Formula, Space group, System, Method, Result, experiment
cubic AlN, F-43m, -, PET-OMAD-S (machine-learned potential), shear modulus (VRH average) 114.7 GPa; E_Hill 287.5 GPa; elastic stiffness constant C11 282.9 GPa; elastic stiffness constant C12 149.6 GPa; elastic stiffness constant C44 165.0 GPa; maximum zone-centre vibrational frequency of the computational cell 696.0 cm^-1, "AlN (P63mc): shear modulus 130 GPa (polycrystal, ultrasonic), Young's modulus 310 GPa (ceramic, 99.8% purity)"
GaAlP2, P3m1, +1% uniaxial strain along [0001], PBEsol, shear modulus (VRH average) 47.90 GPa; E_Hill 120.5 GPa; elastic stiffness constant C11 154.7 GPa; elastic stiffness constant C12 55.05 GPa; elastic stiffness constant C13 37.92 GPa, -
tiemannite (HgSe), -, under 4 GPa pressure, PBEsol, shear modulus (VRH average) 11.20 GPa; E_Hill 31.91 GPa; elastic stiffness constant C11 77.85 GPa; elastic stiffness constant C12 67.16 GPa; elastic stiffness constant C44 18.28 GPa; Poisson's ratio from the Hill-averaged bulk and shear moduli 0.425, "HgSe (F-43m) at ambient pressure: shear modulus 14.8 GPa (isotropic average of measured elastic constants), C11 69 GPa (0 K, 10 MHz ultrasonic pulse-echo), C12 46.4 GPa (ultrasonic), C44 23.07 GPa (0 K, 10 MHz ultrasonic pulse-echo), Poisson's ratio 0.361 (isotropic average of measured elastic constants)"
AuCu3-type Ga3Sc, -, -, PET-OMAD-S (machine-learned potential), shear modulus (VRH average) 38.99 GPa; E_Hill 100.2 GPa; elastic stiffness constant C11 134.2 GPa; elastic stiffness constant C12 49.61 GPa; elastic stiffness constant C44 36.92 GPa; Poisson's ratio from the Hill-averaged bulk and shear moduli 0.285, -